First-principles data

| compound | space group | system | functional | remark | calculated lowest direct band-gap energy E<sub>dir</sub> [eV] | lab value |
|---|---|---|---|---|---|---|
| yellow HgI<sub>2</sub> | Cmc2<sub>1</sub>, orthorhombic | external pressure of 1 GPa | PBEsol+D3(BJ) | doubtful | 1.175 | HgI2 (tetragonal, P42/nmc) at ambient pressure: band gap 2.13 eV (300 K, direct) |
| Ca2GeO4 | Fddd | - | PBEsol | - | 3.688 | - |
| TiO2-II | Pbcn | +2.4% uniaxial strain along [010], other dimensions held | rev-vdW-DF2 | - | 2.600 | unstrained TiO2 (anatase, I41/amd): smallest direct gap 3.5 eV |
| PbGe<sub>3</sub>Si<sub>6</sub> | Imm2, orthorhombic | - | r2SCAN | doubtful: the gap is so narrow that the bands may be crossed or inverted | 0.026 | - |
| epsilon-InSe | P-6m2, hexagonal | ε_[0001] = -2%, uniaxial | M06-HF | - | 5.720 | unstrained InSe (P-6m2): band gap 1.31 eV (4 K, near-band-edge photoluminescence peak) |
| cooperite (PtS) | - | (100) in-plane biaxial strain of -4.5%, no out-of-plane cell relaxation | r²SCAN+SOC | - | 0.898 | unstrained PtS (P42/mmc): band gap 0.64 eV (thermal gap) |
| MoN<sub>2</sub> | P6<sub>3</sub>/mmc, hexagonal | ε_[1-100] = +1.6%, uniaxial | RS-DDH | - | 1.416 | - |
| AlBN<sub>2</sub> | Pmn2<sub>1</sub>, orthorhombic | -1% (001) biaxial strain | r2SCAN | - | 5.334 | - |